Simulation summary

1. monoclinic ZrPt2SSe5 (Cm): OFR2 directional harmonic mean hole mass ⟨1/m_h*⟩⁻¹ 1.075 m_0
2. monoclinic Hf4InGa (C2/m): SevenNet-0 (machine-learned potential) (remark: doubtful: it relaxed to a cell whose proportions differ from the given one's by over 8%) volume per atom 21 Å³ per atom
3. orthorhombic Na3LiSe4 (Amm2): DFT (LDA) calculated direct gap E_g,dir 1.219 eV
4. Ta3W2Mo (Cmmm): BEEF-vdW N(E) within ~0.4 eV of E_F 0.754 states/eV per atom
5. PbS (Amm2): DFT-r2SCAN volume per atom 31 Å³ per atom; vs lab value: PbS (Fm-3m): volume 26.15 Å³/atom (diffraction)
6. Cr3Si-type Nb3Pt, -3% (110) biaxial strain: DFT-PBEsol volume per atom 16 Å³ per atom; vs lab value: unstrained Nb3Pt (Pm-3n): volume 17.13 Å³/atom (diffraction)
7. orthorhombic Re13Fe3 (Amm2): DFT-r2SCAN N(E) within ~0.4 eV of E_F 0.771 states/eV per atom, spin polarization around the Fermi energy -5.51 %, maximum atom-resolved spin moment 2.203 μB
8. monoclinic CsH3Cd2S2O10 (C2/m): DFT-PBEsol E_form -1.5 eV per atom